Computed values

Calculations on Li2CaMn3O8 in R-3m, no. 166 with RPBE yield a net spin moment of 0.64 μB per atom.

Calculations on CdTe (-2.4% [110] uniaxial strain) with r2SCAN yield a V/N of 35.0 Å^3/atom. Measurements on unstrained CdTe (F-43m) find a volume of 34.01 Å³/atom (diffraction).

With LDA, we obtain for ZnSnO3 in C2/m, no. 12 (-1.5% [001] uniaxial strain) a V/N of 11.8 Å^3/atom.

With rev-vdW-DF2, we obtain for BaSrTi2O6 in P4/mmm, no. 123 (at p = 3 GPa) (remark: doubtful) a directionally averaged hole effective mass (harmonic mean) of 1.135 mₑ.